Experimentally, GaTe (C2/m) has a formation enthalpy of -78 kJ/mol (298 K, calorimetry). At the MACE-MPA-0 (a learned potential that was trained on PBE), at its own relaxed structure and not DFT's level, monoclinic GaTe (C2/m, no. 12) shows a ΔE_f of -0.38 eV atom⁻¹.

Measurements on BBe4 (P4/nmm) find a volume of 8.00 Å³/atom (diffraction). At the MS2 level, tetragonal BBe4 (P4/nmm, no. 129) shows a V/N of 7.8 Å^3/atom.

Experiment gives Al2CuO4 (Fd-3m) a volume of 9.40 Å³/atom (diffraction). At the DFT (PBE) level, Al2CuO4 spinel shows a V/N of 9.7 Å^3/atom.

At the r²SCANh level, huanzalaite (MgO4W) (remark: the highest of several in any direction) shows a LO(Γ) frequency of 942 cm⁻¹.

According to r²SCANh, cubic GdIn3 (Pm-3m, no. 221) (remark: in its own antiferromagnetic order) has a net spin moment of 0.00 μ_B/atom.

As measured, As2Ir (P21/c) has a = 6.055, b = 6.072, c = 6.159 Å (powder, on the paper's own axes). According to LAK, iridarsenite (As2Ir) (P21/c, no. 14) has an a-axis length of 6.156 Å, a unit-cell parameter b of 6.161 Å, a c-axis lattice parameter of 6.247 Å and an angle β between lattice vectors a and c of 112.49 °.

At the hybrid DFT (HSE06) level, monoclinic Ba2CuO6Te (C2/m, no. 12) (r²SCAN-relaxed geometry) shows a computed minimum direct energy gap of 3.54 eV.

Measurements on PrAs (Fm-3m) find a formation enthalpy of -73.4 kcal/mol, or -1.59 eV/atom (NaCl structure). At the PBE+D3 level, PrAs (Fm-3m) shows a ΔE_f of -1.51 eV atom⁻¹.

In the lab, Ag2O4W (Fd-3m) shows a band gap of 3.21 eV (powder, diffuse reflectance). At the r²SCAN0 level, cubic Ag2O4W (r²SCAN-relaxed geometry) shows a computed E_gap of 4.36 eV.

At the optB88-vdW level, monoclinic NiPS3 (C2/m, no. 12) (remark: in its own antiferromagnetic order) shows a net spin moment of 0.00 μ_B/atom.

At the optB88-vdW level, C15 TaV2 (Fd-3m) shows a net spin moment of 0.00 μ_B/atom.

In experiments on Cu2Se4SnZn (I-4), the band gap is 1.04 eV. At the BEEF-vdW level, stannite Cu2Se4SnZn shows a computed E_gap of 0.00 eV.

At the r²SCAN+rVV10 level, orthorhombic O4SeTl2 (Pnma, no. 62) shows a computed E_gap of 3.68 eV.

In the lab, Tc (P63/mmc) shows a shear modulus of 124 GPa (hcp, polycrystal, 78 K), a Young's modulus of 328 GPa (hcp, polycrystal, 78 K) and a Poisson's ratio of 0.309 (hcp, polycrystal, 298 K). According to vdW-DF2, hexagonal close-packed Tc has an isotropic shear modulus of 115 GPa, a polycrystalline Young's modulus E of 300 GPa, an isotropic Poisson ratio ν of 0.299, an elastic tensor component C11 of 408 GPa, an elastic tensor component C12 of 181 GPa and an elastic tensor component C13 of 149 GPa.

Experimentally, PS4Tl3 (Pnma) has a = 8.733, b = 10.849, c = 8.959 Å (diffraction, on the paper's own axes). According to PBE+D3, orthorhombic PS4Tl3 (Pnma, no. 62) (remark: D3 may have made this false) has an a-axis length of 8.950 Å, a unit-cell parameter b of 11.142 Å and a c-axis lattice parameter of 9.247 Å.

At the hybrid DFT (HSE06) level, C14 Laves phase Fe2Ta shows a net spin moment of 1.63 μ_B/atom.

As measured, Ba8S15Sn4 (Pca21) has a band gap of 2.31 eV (orthorhombic). At the r²SCANh level, orthorhombic Ba8S15Sn4 (Pca21, no. 29) shows a computed E_gap of 2.99 eV.

At the PBE0 level, monoclinic B3Cd4LuO10 (Cm, no. 8) (r²SCAN-relaxed geometry) shows a computed E_gap of 4.46 eV.

According to hybrid DFT (HSE06), β-CN2Sr has a computed E_gap of 4.36 eV.

At the vdW-DF2 level, monoclinic LaO4P shows an elastic tensor component C33 of 163 GPa, an elastic tensor component C44 of 43.8 GPa and an elastic tensor component C66 of 42.3 GPa.

According to revPBE, skutterudite LaOs4Sb12 has a net spin moment of 0.00 μ_B/atom.

When Ni2SiO4 (Pnma) is measured, the ordered moment is 2.03 μB (for Ni, 2 K, neutron powder diffraction). At the r²SCAN+D3 level, Ni2SiO4 (Fd-3m) shows a m_spin(Ni) of 1.65 Bohr magnetons.

According to PBE0, monoclinic AuCl3 (P21/c, no. 14) has a computed minimum direct energy gap of 3.61 eV.

In experiments on HoO4P (I41/amd), the bulk modulus is 152 GPa (zircon, single crystal, 300 K, high-pressure single-crystal XRD). At the DFT (PBEsol) level, tetragonal HoO4P (I41/amd, no. 141) shows a bulk modulus B_0 of 155 GPa.

Experiment gives HfN (Fm-3m) a Debye temperature of 421 K (B1, calorimetric, computed per mole of metal atoms only, low-temperature specific heat). At the r²SCAN+rVV10 level, rock-salt HfN (Fm-3m) shows a longitudinal elastic wave velocity of 6.08 km s⁻¹, a shear wave velocity of 3.48 km s⁻¹ and a Debye temperature (Θ_D) of 503 K.

Experiment gives H62Mg48O147Si34 (Pm) a formation enthalpy of -70942 kJ/mol (antigorite, 298 K, natural sample A, slight iron content, drop solution calorimetry). At the B3LYP level, antigorite m = 17 (H62Mg48O147Si34) shows a ΔE_f of -2.47 eV atom⁻¹.

Experimentally, Cr2FeO4 (Fd-3m) has a formation enthalpy of -1444.7 kJ/mol (chromite, 298 K). According to DFT (PBE), chromite (Cr2FeO4) has a ΔE_f of -1.70 eV atom⁻¹.

At the DFT (r2SCAN) level, monoclinic CuHgO6Se2 (P21/c, no. 14) shows a m_spin(Cu) of 0.67 Bohr magnetons.

At the revPBE level, α′-NaO5V2 shows a m_spin(V) of 0.33 Bohr magnetons.

At the PBE+D3 level, tetragonal Au2Zr (I4/mmm, no. 139) shows a V/N of 18.4 Å^3/atom.

According to RPBE, cubic Laves phase Ir2Lu has a ΔE_f of -0.78 eV atom⁻¹.

According to vdW-DF2, KCN (Pmmn) has an isotropic shear modulus of 6.03 GPa, a polycrystalline Young's modulus E of 16.3 GPa and an isotropic Poisson ratio ν of 0.351.